DFT results

compound	space group	measured	theory	volume [Å^3/atom]
half-Heusler ZrCoBi	-	-	HISS	19.1
scheelite-type CaMoO₄	I4₁/a	volume 12.98 Å³/atom (diffraction)	SevenNet-l3i5 (machine-learned potential)	13.6
hexagonal Ni₃In₂ intermetallic	P6₃/mmc	-	MACE-MPA-0 (machine-learned potential)	15.6
rhombohedral KLiTa₂O₆ (potassium lithium tantalum oxide)	R3	-	r²SCAN50	12.0
orthorhombic GaAl₄AsSb₄	Imm2	-	DFT (PBEsol)	27.8
triclinic Mg₂CdHgTe₂Se₂	P1	-	DFT (PBEsol)	30.4
rhombohedral NbSn₂S₆ (niobium tin sulfide)	R-3	-	r²SCAN+D3(BJ)	22.5
rhombohedral In₂Ga₂N₃As	R3m	-	PET-OMat-S (machine-learned potential)	16.6
monoclinic ordered Mg₀.₄Zn₀.₆S	C2	-	HSE06 hybrid DFT	21.0
trigonal Ba₂NH	P-3m1	Ba2NH (R-3m): volume 23.97 Å³/atom (293 K, diffraction)	DFT (PBEsol)	21.8
tetragonal V₃Te₂ (vanadium telluride)	I4/mmm	-	r²SCAN+D3(BJ)	18.9
RaCrS2	P4/nmm	-	r2SCAN meta-GGA	25.5